r²SCAN+D3(BJ) run on Hf3NbS8 in P2/m, +1.5% uniaxial strain along [010] finished: average volume per atom = 21.6 Å3/atom
MACE-MPA-0 (machine-learned potential) run on zinc-blende Si₀.₅Sn₀.₅ finished: isotropic shear modulus μ (Hill approximation) = 26.16 GPa, Young's modulus (Voigt–Reuss–Hill average) = 69.75 GPa, stiffness matrix element C11 = 96.03 GPa, stiffness matrix element C12 = 56.60 GPa, stiffness matrix element C44 = 31.61 GPa, Poisson's ratio (Voigt–Reuss–Hill average) = 0.333
PET-OMat-S (machine-learned potential) run on A7 antimony, under biaxial strain of -1% in the (10-10) plane finished: average volume per atom = 31.7 Å3/atom; vs experimental value: unstrained Sb (R-3m): volume = 29.96 Å³/atom (4 K, diffraction)
DFT-PBE run on AgLi₃Mn₁₄ in Cm, #8 finished: enthalpy of formation = 0.35 eV/atom